rhombohedral GeTe; HSE06@PBE; calculated smallest direct gap: 0.779 eV
ordered GaAs0.5P0.5 (P3m1); WC; calculated smallest direct gap: 0.910 eV [expt.: GaAs0.5P0.5 (alloy, F-43m): smallest direct gap 2.04 eV (polycrystal, 1e+17 carriers per cm³, 300 K, electroreflectance)]
Al1 O3 Sb1 (Pm-3m); DFT-HSE06; calculated smallest direct gap: 1.959 eV
h-BN (P63/mmc), +2% biaxial strain in the (0001) plane, other dimensions held; HSE06@PBE; calculated smallest direct gap: 4.659 eV [expt.: BN (hexagonal (layered), P63/mmc): smallest direct gap 6.42 eV (film, 300 K, photocurrent excitation spectroscopy)]
Al7InN4P4 (Cm); DFT-HSE06; calculated smallest direct gap: 1.133 eV
In1 S1, free-standing 2D crystal, keeping the InSe lattice; WC; calculated smallest direct gap: 2.142 eV
O1 Zn1; BLYP+D3(BJ); calculated smallest direct gap: 1.083 eV [expt.: band gap 3.2 eV (300 K)]
ordered Ca0.5Ba0.5Hf0.5Zr0.5O3 (Pm), +3% uniaxial deformation along [100], cell otherwise fixed; HSE06@PBE; calculated smallest direct gap: 5.553 eV
Cd3BeS3Se (R3m); HSE06@PBE; calculated smallest direct gap: 2.408 eV
PtS (P42/mmc), +2% biaxial strain in the (001) plane; GW (G0W0 from PBE); calculated smallest direct gap: 1.270 eV [expt.: unstrained PtS (P42/mmc): band gap 1.4 eV (powder, diffuse reflectance)]
Bi1 Ca4 I5 (I4/mmm); r2SCAN+D4; calculated smallest direct gap: 2.028 eV
Ge1 S1 Se1, free-standing 2D crystal, strained +2% along both in-plane axes; DFT-HSE06; calculated smallest direct gap: 1.418 eV